Compound  Symmetry  System  observed  Method  Remark  Result
C15 HfV2  Fd-3m  -  volume = 16.87 Å³/atom (diffraction)  PET-OMAD-S (machine-learned potential)  -  atomic volume 15.7 Å3/atom
ScInGa2O6  R3  -  -  DFT-PBEsol  -  atomic volume 10.8 Å3/atom
PbSnCSe  R3m  at 2 GPa  -  DFT-r2SCAN  -  hole effective mass (harmonic mean over directions) 0.503 mₑ
V4CN3  Pm-3m  at 7.5 GPa  -  PET-MAD-S 1.6 (machine-learned potential)  -  K0 292 GPa
orthorhombic Ti3W2VN6  Amm2  at 2 GPa  -  PET-OMat-S (machine-learned potential)  -  atomic volume 9.6 Å3/atom
hexagonal BaSe  P63/mmc  at 0.5 GPa, started as wurtzite  BaSe (Fm-3m) at ambient pressure: bulk modulus = 39.6 GPa (298 K, isothermal)  DFT-r2SCAN  -  K0 32 GPa
rhombohedral KNbO3  R3m  -2% uniaxial strain along [0001]  unstrained KNbO3 (R3m): highest zone-centre phonon = 600 cm⁻¹ (A1(TO) frequency)  DFT-PBE  without LO-TO splitting  top zone-centre optical mode 567 cm⁻¹
rhombohedral Ca2N  R-3m  -  -  PBE+D3(BJ)  -  calculated Eg 0.00 eV
orthorhombic Fe2CoPd3Ni2  Amm2  -  -  EAM (force field)  -  G_Hill 49.73 GPa; Hill-averaged Young's modulus 135.3 GPa; Poisson's ratio νH in the Hill approximation 0.360; polycrystalline longitudinal sound velocity 4.808 km s⁻¹; isotropic aggregate VS 2.249 km s⁻¹; Debye temperature (elastic) 322.1 K
Ag2CuSn  P3m1  -  -  PET-OMat-S (machine-learned potential)  without LO-TO splitting  top zone-centre optical mode 180 cm⁻¹
Fe3Co3PtNi5  Pm  -  -  DFT (LDA)  doubtful: it includes the strain energy of another functional's geometry  formation energy -0.05 eV/atom
TiVO4  P-421m  -  -  DFT (LDA)  -  magnetic moment 0.17 μ_B/atom
tetragonal LiCdH2  P4/mmm  at 5 GPa  -  DFT-PBEsol  -  atomic volume 10.5 Å3/atom
trigonal GaAlAsSb  P3m1  -  -  DFT (LDA)  -  atomic volume 24.9 Å3/atom
pyrite-type SiP2  Pa-3  -  SiP2 (phase not stated): band gap = 2.0 eV  DFT-PBEsol  -  calculated Eg 0.00 eV
MgCdS2  R-3m  at 12 GPa  -  DFT-r2SCAN  -  lattice constant a 3.630 Å; unit-cell edge length c 17.82 Å; density ρ 4.922 g/cm³; average nearest-neighbour interatomic distance 2.542 Å; minimum distance from Cd to its nearest neighbors 2.623 Å; longest Cd–neighbour distance in the first coordination sphere 2.623 Å